Calculated properties

BiBaS3 (Pm-3m, No. 221) | GGA-PBEsol | calculated energy gap: 0.00 eV
Na2H4InO4Br (P4/nmm) | HSE | calculated energy gap: 4.78 eV
AuCuCs2I6 (I4/mmm, No. 139) | GGA-PBEsol (remark: doubtful: two programs disagree under PBEsol) | calculated energy gap: 0.54 eV
MoMg3N3 (Cmcm, No. 63), +0.8% isotropic strain within the (001) plane | rSCAN | calculated energy gap: 0.00 eV
AlCuIrZr (P4/nmm, No. 129) | GGA-PBEsol | calculated energy gap: 0.00 eV
PtPd2NiGe4 (Pm) | HSE | calculated energy gap: 0.00 eV
C13H10N4Te5 (C2), -1.5% biaxial strain in the (010) plane | HSE06+D3 | calculated energy gap: 1.92 eV
SnPt2STe4Se (Cm) | HSE06+D3(BJ) | calculated energy gap: 0.00 eV
Zn4FeMn (Immm, No. 71) | optPBE-vdW | calculated energy gap: 0.00 eV
ordered NaBa0.5Sr0.5BO3 (Cm, No. 8) | HSE | calculated energy gap: 5.42 eV
BaZrO3 (I4/mcm), +2.25% shear strain between [110] and [001] | optB86b-vdW | calculated energy gap: 3.19 eV [measured: unstrained BaZrO3 (cubic perovskite, Pm-3m): band gap 4.76 eV (UV-visible transmittance)]
Pd3Sb (Pm-3m, No. 221) | MS-PBEl | calculated energy gap: 0.00 eV
GeC (P3m1, No. 156), at 6 GPa | DFT-LDA | calculated energy gap: 2.12 eV
Co8TaW2Ti (P3m1, No. 156) | r²SCAN | calculated energy gap: 0.00 eV
ordered AgAlSe0.5S1.5 (C2/m, No. 12) | vdW-DF3-opt2 | calculated energy gap: 2.11 eV
GaAl4NP4 (Imm2, No. 44), [001] axis strained uniaxially by -2% | HSE06@PBE | calculated energy gap: 1.36 eV
Cr4W4Ta (I4/mmm, No. 139), +2% isotropic strain within the (001) plane | GGA-PBEsol | calculated energy gap: 0.00 eV
ordered YTa0.5Nb0.5O4 (P2, No. 3) | DD-RSH-CAM | calculated energy gap: 6.26 eV
Al7Cu2Co5 (P4/mmm, No. 123) | BEEF-vdW | calculated energy gap: 0.00 eV
Sn2Ni3Cu2 (Cm, No. 8) | GGA-PBEsol | calculated energy gap: 0.00 eV
Al3CuNiPtZr3 (P-6, No. 174) | HSE | calculated energy gap: 0.00 eV
CuSrGe3 (I4mm, No. 107), fixed SrPdGe3 cell | GGA-PBEsol | calculated energy gap: 0.00 eV
ScNaCs2Cl6 double perovskite (Fm-3m, No. 225), biaxially strained by +2% in the (001) plane, cell otherwise fixed | rSCAN | calculated energy gap: 4.35 eV
Sc2Y3SiTe5 (C2/m, No. 12), +0.8% isotropic strain within the (010) plane | HSEsol+SOC | calculated energy gap: 0.00 eV
TaRuCoAl (Pmmm), on the lattice of TaRuCoCu | SOGGA | calculated energy gap: 0.00 eV
SrTa2O6 (P4/mmm), +2% biaxial strain in the (001) plane | HSE | calculated energy gap: 3.49 eV [measured: unstrained SrTa2O6 (phase not stated): band gap 4.4 eV (powder)]
Cd4Hg2SeSTe4 (C222), +1% biaxial strain in the (001) plane | GAM | calculated energy gap: 0.00 eV
Zn5CdS6 (R3, No. 146), [11-20] axis strained uniaxially by +1.5% | HSE | calculated energy gap: 3.04 eV
rock-salt TiC (Fm-3m), +1% uniaxial strain along [110] | optB88-vdW | calculated energy gap: 0.00 eV
monoclinic BiBaO3 (C2/m, No. 12) | DFT-LDA (remark: doubtful: the gap is so narrow that the bands may be crossed or inverted) | calculated energy gap: 0.07 eV
In3MnSr (Pm-3m, No. 221) | N12-SX | calculated energy gap: 0.00 eV
ZnS (P63mc, No. 186) | SCAN | calculated energy gap: 2.67 eV [measured: ZnS (β, zincblende, F-43m): band gap 3.84 eV]